* CdAlSbSe (R3m): PBEsol+D3(BJ) lowest Γ-point phonon frequency excluding acoustic modes (imaginary reported as negative) 38.59 cm-1
* Si3C (P3m1): GAM density of states within about 0.2 eV of the Fermi energy 0.161 states/eV per atom, ⟨vF⟩ 4.505 10⁵ m/s, intraband plasma frequency ωp (isotropic average) 2.424 eV, basal-plane Drude plasma energy ħω_p 2.671 eV, ħω_p,c 1.832 eV, ρ × λ (directional average) 40.08 10⁻¹⁶ Ω m²
* SrSnSeO6 (P312): r2SCAN meta-GGA (remark: without LO-TO splitting) top zone-centre optical mode 681 cm-1
* YLuV2O8 (I-4m2): HISS electron effective mass m* 1.07 m_0
* ZrFe5 (F-43m), at p = 5 GPa: r2SCAN meta-GGA (remark: without LO-TO splitting) top zone-centre optical mode 417 cm-1
* CdHg2ZnTe4 (Amm2): HISS directionally averaged hole effective mass (harmonic mean) 0.174 m_0
* Ba2CaB2Se4O2 (P-1): DFT (PBEsol) volume per atom 22.7 Å3/atom
* Y3Zn (P4/mmm): r2SCAN meta-GGA ΔEf -0.18 eV per atom
* TaNb2Mo3 (Cmmm): DFT-LDA density of states within about 0.2 eV of the Fermi energy 0.598 states/eV per atom
* Cs2HgClBr3 (Immm), (100) in-plane biaxial strain of -1%: r2SCAN meta-GGA maximum distance from Cl to its first-shell neighbors 2.784 angstrom, strain perpendicular to the (100) plane 0.818 %
* InBr2I (P-1), at p = 2 GPa: r2SCAN+D3(BJ) unit cell dimension a 7.077 angstrom, b-axis lattice constant 6.745 angstrom, c-axis lattice parameter 7.407 angstrom, crystallographic density Dx 5.151 g/cm³, average nearest-neighbor distance 2.563 angstrom, mean distance between the indium site and the 2 closest atoms 2.521 angstrom
* Ti2NSb (P63/mmc): DFT-LDA calculated E_gap 0.00 eV
* NbNi3 (Pm-3n): DFT (PBEsol) ΔEf -0.24 eV per atom; vs experiment: NbNi3 (Pmmn): formation enthalpy -130 kJ/mol (give or take 0.049, by calorimetry)
* Ta4Nb3 (P6/mmm): r2SCAN meta-GGA crystallographic density Dx 12.90 g/cm³, average nearest-neighbor distance 2.713 angstrom, unit cell dimension a 5.213 angstrom, c-axis lattice parameter 5.485 angstrom, average distance between Nb and its 4 nearest neighbours 2.607 angstrom
* Al4NP2Sb (P-4m2): HSE06 hybrid DFT lowest Γ-point phonon frequency excluding acoustic modes (imaginary reported as negative) 69.94 cm-1
* Hf2Sn (I4/mcm): HSE12s calculated E_gap 0.00 eV